DFT results

B3LYP gives antifluorite Mg2Sn (space group Fm-3m) a cell length a of 6.804 Å. When it is measured, a = 6.765 Å (antifluorite, 298 K).

hybrid DFT (HSE06) gives Li2CdGeS4 (space group Pmn21) a theoretical electronic band gap of 3.47 eV. Experiment gives it a band gap of 3.15 eV.

r2SCAN0 predicts that rutile CoF2 has a stiffness matrix element C33 of 220 GPa, a stiffness matrix element C44 of 42.0 GPa and a stiffness matrix element C66 of 96.5 GPa.

r2SCAN+D3 gives monoclinic Tl2BiP2S7 (space group C2/c) (remark: D3 may have made this false) a cell volume per atom of 25.6 Å³ per atom. Experimentally, Tl2BiP2S7 (C2/c) has a volume of 25.30 Å³/atom (175 K, diffraction).

r2SCAN+D3 predicts that hexagonal Bi3(TeO6)(BO3) (space group P63) has an E_f of -1.59 eV per atom.

r2SCAN+D3 predicts that AlB2-type HfB2 (space group P6/mmm) has a stiffness matrix element C33 of 470 GPa, a stiffness matrix element C44 of 279 GPa and a stiffness matrix element C66 of 285 GPa.

DFT (r2SCAN) predicts that tellurobismuthite (Bi2Te3) has a NAC-corrected ω_max at Γ of 144 cm-1.

vdW-DF3-opt2 gives tetragonal BaCuTeF (space group P4/nmm) an E_f of -2.02 eV per atom.

MS2 gives bcc Na a cell length a of 4.195 Å. Experimentally, it has a = 4.29 Å (bcc, 298 K).

PBE0 predicts that Sr (space group Fm-3m) has a net magnetic moment μ of 0.00 μB/atom.

BEEF-vdW gives skutterudite CoAs3 (space group Im-3) an E_f of -0.20 eV per atom.

PET-OMat, harmonic, on a structure that the potential relaxed and DFT didn't predicts that zinc-blende InP (space group F-43m) has a long-wavelength transverse optical (TO) phonon frequency of 284 cm-1. When it is measured, the zone-centre TO phonon is 304 cm⁻¹ (300 K, Raman).

hybrid DFT (HSE06) gives calcite-type VBO3 (space group R-3c) a theoretical minimum vertical gap between the valence and conduction bands of 2.90 eV.

B3LYP predicts that gamma-CuBr (space group F-43m) (remark: of the electrons alone, at long wavelengths) has an index of refraction of 2.02 and an optical anisotropy Δn of 0.000. In experiments on it, the refractive index is 2.16 (zincblende, single crystal, at 535 nm, 298 K).

r2SCAN+D4 gives perovskite YTiO3 a net magnetic moment μ of 0.20 μB/atom. Measurements on YTiO3 (Pnma) find a saturation moment per atom of 0.16 μB (orthorhombic GdFeO3-type perovskite, single crystal, magnetometry).

r2SCAN+rVV10 gives Dy2S3 (space group Pnma) (remark: 4f levels left out) a theoretical electronic band gap of 0.98 eV. In the lab, it shows a band gap of 1.77 eV (orthorhombic).